Simulation summary

With LAK, we obtain for V(B)^0 (next to 3 As and 1 Sb) in B2SbAs (R3m) (32 atoms per supercell, pure elements as reference) (remark: doubtful: it includes the strain energy of another functional's geometry) a formation energy of 1.9 eV. Calculations on the (111) surface of L12 FeNi3 (Pm-3m) (8.1 Å film) with DFT-r2SCAN (remark: doubtful) yield a DOS at the Fermi level of 0.402 states/eV per atom and a spin polarization near the Fermi level of -34.89 %. With optB86b-vdW, we obtain for niobium metal (Im-3m) a N(E) within ~0.2 eV of EF of 1.517 states/eV per atom and a mean Fermi speed of 5.613 10⁵ m/s. Calculations on Li(i)^0 in ordered Hf0.25Zr0.75O2 (Pmm2) (24-atom simulation cell) with DFT-PBEsol yield a maximum host-atom displacement Δr_max of 0.179 Å. Calculations on NbVC (P3m1) with DFT-PBEsol yield a formation energy of -0.5 eV atom⁻¹. With DFT (LDA), we obtain for a freestanding sheet of 2H-molybdenum(IV) telluride (P63/mmc) (layer count 1) an electron affinity (EA) of 4.0 eV. When MoTe2 (P63/mmc) is measured, the electron affinity is 4.14 eV (film, 5.6 nm, UPS valence edge combined with the Tauc gap). With MACE-MPA-0 (machine-learned potential), we obtain for Al(Si) (site 2 of 2) in ordered Ge0.5Si2.5N4 (I-4) (1 out of 20) a substitution energy of 0.2 eV. With DFT (LDA), we obtain for the (100) surface of Ti2Mo3 (C2/m) (6.3 Å film) a work function of 3.6 eV. With DFT-PBEsol, we obtain for C(N) (site 2 of 3) in HfNb5N6 (P-6m2) (x_C = 5.56%) a cell length a of 2.985 Å, a lattice parameter c of 16.47 Å, an average distance from the dopant site to its 6 nearest neighbors of 2.197 Å and a ΔV_atom/V_atom of 0.303 %. Calculations on CoTc3 (Pm-3m) with WC yield a volume per atom of 13 Å³/atom. With r2SCAN+D3(BJ), we obtain for a freestanding sheet of Sb2Se2Te (R-3m) (2 ML) a valence band maximum below the vacuum level of 5.4 eV. With DFT (LDA), we obtain for the (001) surface of KFeCl3 (Pnma) (7.1 Å film) a maximum site-projected spin moment of 3.455 μ_B.